Simulation summary

Ba$_{3}$SrFe$_{2}$O$_{9}$ (space group P$\bar{3}$m1, trigonal) by HSE06 hybrid DFT (remark: doubtful: it includes the strain energy of another functional's geometry) => formation energy -2.01 eV/atom
HfZr$_{2}$S$_{4}$Se$_{2}$ (space group P$\bar{3}$m1, trigonal) by DFT-LDA => onset of strong absorption (10 per μm) 1.352 eV, reflectance at 589 nm 42.42 %, refractive index at 589 nm 3.090, extinction coefficient at 589 nm 2.176, refractive index at 193 nm 1.680, extinction coefficient at 193 nm 1.869
NpBr3 (space group P63/m), +1.6% biaxial strain in the (0001) plane by HSE03 => magnetic moment 1.00 μB/atom
C2H3HgClN (space group P21/m) by TASK => density of states within about 0.4 eV of the Fermi level 0.066 states/eV per atom
Ti$_{4}$Ag$_{3}$ (space group I4/mmm, tetragonal) by MACE-MPA-0 (machine-learned potential) => formation energy -0.07 eV/atom
Cr$_{3}$Sn (space group Pm$\bar{3}$n, cubic) by r2SCAN meta-GGA (remark: doubtful) => transverse speed of sound in a polycrystal 3.296 km/s, elastic Debye temperature 462.0 K
HfCo2NiSi5 (space group P3m1), -0.8% uniaxial strain along [0001] by DFT (PBEsol) => volume 13.7 Å³/atom
Sc6BC (space group P2/m) by PET-MAD-S 1.6 (machine-learned potential) => volume 20.5 Å³/atom
Au$_{5}$Al (space group P4/mmm, tetragonal) by r2SCAN meta-GGA => density of states within about 0.2 eV of the Fermi level 0.271 states/eV per atom
UFe6Ge6 (space group P6/mmm) by DFT (PBEsol) => elastic constant C13 83.90 GPa, elastic constant C33 339.7 GPa, elastic constant C44 52.29 GPa, largest spin moment on one atom 1.403 μB, Poisson's ratio (Hill average) 0.314, longitudinal speed of sound in a polycrystal 5.139 km/s
Hf$_{5}$Ge$_{3}$ (space group P6$_{3}$/mcm, hexagonal), at 16 gigapascals by r2SCAN meta-GGA => lattice constant a 7.718 Å, lattice constant c 5.332 Å, density 13.40 g/cm³, mean distance to the nearest neighbour 2.652 Å, shortest distance from Ge to its first shell of neighbours 2.648 Å, longest distance from Ge to its first shell of neighbours 3.150 Å [measured: Hf5Ge3 (P63/mcm) at ambient pressure: a = 7.938, c = 5.549 Å]
BaSc$_{2}$Te$_{4}$O$_{12}$ (space group P$\bar{1}$, triclinic), uniaxially strained by -3.6% along [100] by r2SCAN meta-GGA => volume 16.9 Å³/atom
Cu2ZnGeS4 (CZGS) (space group Ama2, no. 40) by PET-MAD-S 1.6 (machine-learned potential) (remark: without LO-TO splitting) => highest zone-center phonon 378 cm-1
CsIn$_{4}$I$_{5}$ (space group R$\bar{3}$m, rhombohedral) by HSE06 hybrid DFT => elastic constant C13 10.99 GPa, elastic constant C33 16.73 GPa, elastic constant C44 9.53 GPa, Poisson's ratio (Hill average) 0.315, longitudinal speed of sound in a polycrystal 2.135 km/s, transverse speed of sound in a polycrystal 1.110 km/s
Ag$_{5}$Te$_{2}$Se (space group C2/c, monoclinic), under biaxial strain of +2.4% in the (001) plane, other dimensions fixed by DFT (PBEsol) => energy relative to the unstrained cell 7.554 meV/atom, mean in-plane stress, positive in tension 1.955 GPa
NbRu$_{5}$CoAl$_{5}$ (space group I$\bar{4}$m2, tetragonal) by HSEsol+SOC => volume 13.0 Å³/atom